First-principles data

| Crystal | Space group | System | experimental value | Theory | Remark | V/N [Å³ per atom] |
|---|---|---|---|---|---|---|
| TaF4 | I4/mmm | (001)-plane biaxial strain: -1% | - | HSE06+D3(BJ) | - | 13.1 |
| IrIn6 | P4/mmm | P = 4 GPa | - | r2SCAN+SOC | - | 22.7 |
| KCuO | I4/mmm | (001)-plane biaxial strain: +1.5% | unstrained KCuO (I4/mmm): volume = 19.82 Å³/atom (diffraction) | HSE06 | - | 20.5 |
| LuNi2Si2 | I4/mmm | -2% uniaxial deformation along [100] | - | GGA-PBEsol | - | 14.0 |
| HfZr4TiSn2 | C2/m | - | - | GGA-PBEsol | - | 20.7 |
| SrPb3S4 | Pm-3m | - | - | GGA-PBEsol | - | 25.9 |
| BaSrAg2P2 | P-3m1 | - | - | PBEsol+D3(BJ) | - | 22.8 |
| SrGaSi | I4_1md | - | - | r²SCAN | - | 23.6 |
| AlFBrI | R3m | - | - | BEEF-vdW | - | 23.7 |
| Y4AlGaN6 | C2/m | - | - | PET-OMat-S (machine-learned potential) | - | 13.1 |
| Fr2RhF5 | P4/mmm | (001)-plane biaxial strain: -1% | - | GGA-PBEsol | - | 22.2 |
| Mg4CuGa | I422 | (100)-plane biaxial strain: +3% | - | optB86b-vdW | - | 19.4 |
| VNi2Al3 | P4/mmm | - | - | GGA-PBEsol | - | 12.5 |
| L12 Ag3In | - | -1% uniaxial deformation along [111] | unstrained Ag3In (Pm-3m): volume = 17.79 Å³/atom (diffraction) | GGA-PBEsol | doubtful: the k-mesh, or the interpolation on it, may be too coarse | 17.7 |
| Cd5SSe3Te | R3m | -2.4% uniaxial deformation along [11-20] | - | r²SCAN | - | 29.1 |
| In3BN3P | P3m1 | (11-20)-plane biaxial strain: +1% | - | HSE06 | - | 14.9 |